Task: estimate the r²SCAN result for TiNb3W2Al2 (space group I4mm, #107).
Answer: ρ 9.314 g/cc, average distance from each atom to its closest neighbor 2.776 Å, unit cell dimension a 4.670 Å, lattice parameter c 12.23 Å, avg. distance from Ti to its 14 NNs 2.972 Å and avg. distance from Nb to its 14 NNs 2.977 Å

Task: estimate the r²SCAN result for TaVGe2Si2 (space group Amm2, #38).
Answer: ρ 8.266 g/cc, average distance from each atom to its closest neighbor 2.661 Å, unit cell dimension a 4.621 Å, b lattice parameter 4.628 Å, lattice parameter c 8.141 Å and mean V-site bond distance (CN = 10) 2.682 Å

Task: estimate the r²SCAN result for Zn2Hg4TeSe5 (space group Cm, #8).
Answer: ρ 7.192 g/cc, average distance from each atom to its closest neighbor 2.541 Å, unit cell dimension a 7.447 Å, b lattice parameter 12.80 Å, lattice parameter c 7.052 Å and lattice parameter β (conventional cell) 90.36 °

Q: What does r²SCAN give for SrPdO3 (space group P6_322, #182)?
A: The ρ is 5.287 g/cc, the average distance from each atom to its closest neighbor is 2.117 Å, the unit cell dimension a is 5.712 Å, the lattice parameter c is 5.380 Å and the mean Sr-site bond distance (CN = 6) is 2.523 Å.

Task: estimate the r²SCAN result for Ti2NbFe2Pd (space group I4/mmm, #139).
Answer: ρ 8.057 g/cc, average distance from each atom to its closest neighbor 2.593 Å, unit cell dimension a 4.068 Å, lattice parameter c 20.26 Å, avg. distance from Ti to its 8 NNs 2.616 Å and avg. distance from Nb to its 8 NNs 2.714 Å

Task: estimate the HSE result for MgCd4ZnO6 (space group Pm, #6).
Answer: ρ 4.886 g/cc, average distance from each atom to its closest neighbor 2.043 Å, unit cell dimension a 5.959 Å, b lattice parameter 6.063 Å, lattice parameter c 5.977 Å and lattice parameter β (conventional cell) 90.79 °

Q: What does HSE give for KNO2 (space group Imm2, #44)?
A: The ρ is 1.853 g/cc, the average distance from each atom to its closest neighbor is 1.637 Å, the unit cell dimension a is 4.141 Å, the b lattice parameter is 5.815 Å, the lattice parameter c is 6.336 Å and the mean K-site bond distance (CN = 7) is 2.864 Å.
In experiments on KNO2 (phase not stated), the density is 1.915 g/cm³ (specific gravity).

Q: What does r²SCAN give for Zr2ZnC (space group P6_3/mmc, #194)?
A: The ρ is 6.314 g/cc, the average distance from each atom to its closest neighbor is 2.476 Å, the unit cell dimension a is 3.313 Å, the lattice parameter c is 14.38 Å and the mean Zn-site bond distance (CN = 12) is 3.159 Å.

Task: estimate the r²SCAN result for AlB3Sb4 (space group Cm).
Answer: ρ 5.459 g/cc, average distance from each atom to its closest neighbor 2.324 Å, unit cell dimension a 12.90 Å, b lattice parameter 3.855 Å, lattice parameter c 6.780 Å and lattice parameter β (conventional cell) 99.65 °

Q: What does r²SCAN give for Au2TiSe3 (space group Imm2, #44)?
A: The ρ is 7.574 g/cc, the average distance from each atom to its closest neighbor is 2.451 Å, the unit cell dimension a is 4.299 Å, the b lattice parameter is 12.03 Å, the lattice parameter c is 5.755 Å and the mean Au-site bond distance (CN = 4) is 2.651 Å.

Q: What does r²SCAN give for In2BiSbO8 (space group Immm, #71)?
A: The ρ is 7.436 g/cc, the average distance from each atom to its closest neighbor is 2.029 Å, the unit cell dimension a is 6.540 Å, the b lattice parameter is 6.719 Å, the lattice parameter c is 6.997 Å and the mean In-site bond distance (CN = 6) is 2.150 Å.

Task: estimate the r²SCAN result for Hf5TiS6 (space group P-62m, #189).
Answer: ρ 9.332 g/cc, average distance from each atom to its closest neighbor 2.571 Å, unit cell dimension a 5.853 Å, lattice parameter c 6.794 Å, avg. distance from Ti to its 6 NNs 2.555 Å and avg. distance from Hf to its 6 NNs 2.593 Å

Task: estimate the r²SCAN result for Fe2CoNi5 (space group P2/m, #10).
Answer: ρ 8.863 g/cc, average distance from each atom to its closest neighbor 2.457 Å, unit cell dimension a 4.985 Å, b lattice parameter 3.485 Å, lattice parameter c 5.562 Å and lattice parameter β (conventional cell) 115.9 °

Q: What does r²SCAN+rVV10 give for Sn2Cd2STe2Se (space group Pm, #6)?
A: The ρ is 6.286 g/cc, the average distance from each atom to its closest neighbor is 2.796 Å, the unit cell dimension a is 4.301 Å, the b lattice parameter is 4.219 Å, the lattice parameter c is 12.06 Å and the lattice parameter β (conventional cell) is 91.21 °.

Q: What does r²SCAN give for Au2HgSnTeSe3 (space group Cm)?
A: The ρ is 7.722 g/cc, the average distance from each atom to its closest neighbor is 2.550 Å, the unit cell dimension a is 8.996 Å, the b lattice parameter is 8.461 Å, the lattice parameter c is 7.552 Å and the lattice parameter β (conventional cell) is 126.2 °.

Task: estimate the r²SCAN result for LiAg2Al (space group Fm-3m, #225).
Answer: ρ 6.677 g/cc, average distance from each atom to its closest neighbor 2.722 Å, unit cell dimension a 6.286 Å and mean Li-site bond distance (CN = 8) 2.722 Å
In the lab, it shows a = 6.316 Å (diffraction).

Q: What does GGA-PBEsol give for Nb6SnIr (space group Pm-3, #200)?
A: The ρ is 10.39 g/cc, the average distance from each atom to its closest neighbor is 2.608 Å, the unit cell dimension a is 5.177 Å, the avg. distance from Ir to its 12 NNs is 2.877 Å and the avg. distance from Sn to its 12 NNs is 2.911 Å.

Q: What does r²SCAN give for PtRh3 (space group Pm-3m) (remark: doubtful: two programs disagree under PBEsol)?
A: The ρ is 14.84 g/cc.

Task: estimate the r²SCAN result for BaZn4Si3 (space group P4/mmm).
Answer: ρ 5.300 g/cc, average distance from each atom to its closest neighbor 2.637 Å, unit cell dimension a 4.427 Å, lattice parameter c 7.723 Å and mean Ba-site bond distance (CN = 16) 3.357 Å

Task: estimate the HSE result for Si3GeO8 (space group Pmmm).
Answer: ρ 4.850 g/cc, average distance from each atom to its closest neighbor 1.777 Å, unit cell dimension a 2.712 Å, b lattice parameter 5.982 Å, lattice parameter c 6.012 Å and mean Si-site bond distance (CN = 6) 1.789 Å

Q: What does r²SCAN give for Ru3Al5 (space group I4mm, #107)?
A: The ρ is 6.514 g/cc, the average distance from each atom to its closest neighbor is 2.519 Å, the unit cell dimension a is 4.427 Å, the lattice parameter c is 11.39 Å and the mean Ru-site bond distance (CN = 12) is 2.749 Å.

Q: What does r²SCAN give for Heusler ScPd2In?
A: The ρ is 8.884 g/cc, the average distance from each atom to its closest neighbor is 2.828 Å, the unit cell dimension a is 6.531 Å and the mean Sc-site bond distance (CN = 8) is 2.828 Å.

Q: What does r²SCAN give for MgZnCd2S2Se2 (space group Pm, #6)?
A: The ρ is 4.491 g/cc, the average distance from each atom to its closest neighbor is 2.467 Å, the unit cell dimension a is 7.139 Å, the b lattice parameter is 4.110 Å, the lattice parameter c is 7.173 Å and the lattice parameter β (conventional cell) is 109.5 °.

Q: What does r²SCAN give for TaNb2Cu6In3 (space group Cmmm)?
A: The ρ is 9.711 g/cc, the average distance from each atom to its closest neighbor is 2.739 Å, the unit cell dimension a is 4.145 Å, the b lattice parameter is 12.46 Å, the lattice parameter c is 7.234 Å and the mean Cu-site bond distance (CN = 12) is 2.813 Å.

Task: estimate the HSE result for CuGaSe2 (space group R-3m, #166).
Answer: ρ 5.277 g/cc, average distance from each atom to its closest neighbor 2.351 Å, unit cell dimension a 3.813 Å, lattice parameter c 21.83 Å and mean Se-site bond distance (CN = 4) 2.511 Å
When CuGaSe2 (chalcopyrite, I-42d) is measured, the density is 5.56 g/cm³.

Task: estimate the GGA-PBEsol result for Ag2TiS3 (space group Cmc2_1, #36).
Answer: ρ 4.789 g/cc, average distance from each atom to its closest neighbor 2.308 Å, unit cell dimension a 11.13 Å, b lattice parameter 6.683 Å, lattice parameter c 6.709 Å and mean Ti-site bond distance (CN = 4) 2.279 Å

Task: estimate the r²SCAN result for Sc2PSe (space group P4/mmm, #123).
Answer: ρ 4.262 g/cc, average distance from each atom to its closest neighbor 2.687 Å, unit cell dimension a 3.807 Å, lattice parameter c 5.373 Å and mean P-site bond distance (CN = 6) 2.690 Å

Q: What does HSE06+D3 give for In2Br5Cl (space group P1, #1)?
A: The ρ is 4.330 g/cc, the average distance from each atom to its closest neighbor is 2.633 Å, the unit cell dimension a is 6.831 Å, the b lattice parameter is 6.710 Å, the lattice parameter c is 6.716 Å and the avg. distance from Cl to its 2 NNs is 2.556 Å.

Q: What does r²SCAN+D3(BJ) give for ZrSe2 (space group R-3m, #166)?
A: The ρ is 5.350 g/cc, the average distance from each atom to its closest neighbor is 2.689 Å, the unit cell dimension a is 3.787 Å, the lattice parameter c is 56.04 Å and the mean Se-site bond distance (CN = 3) is 2.689 Å.
When ZrSe2 (hexagonal, P-3m1) is measured, the density is 5.48 g/cm³.

Q: What does r²SCAN give for Zn2P (space group Fm-3m, #225)?
A: The ρ is 5.223 g/cc, the average distance from each atom to its closest neighbor is 2.556 Å, the unit cell dimension a is 5.903 Å and the mean Zn-site bond distance (CN = 4) is 2.556 Å.

Task: estimate the r²SCAN result for CdSnAsBi (space group I212121).
Answer: ρ 6.505 g/cc, average distance from each atom to its closest neighbor 2.730 Å, unit cell dimension a 6.289 Å, b lattice parameter 6.509 Å, lattice parameter c 12.85 Å and avg. distance from Bi to its 4 NNs 2.896 Å

Q: What does r²SCAN give for NaCuC2 (space group P4/mmm, #123)?
A: The ρ is 2.692 g/cc, the average distance from each atom to its closest neighbor is 1.757 Å, the unit cell dimension a is 3.725 Å, the lattice parameter c is 4.913 Å and the mean Na-site bond distance (CN = 8) is 2.707 Å.
Measurements on it find a = 3.766 Å (X-ray powder diffraction).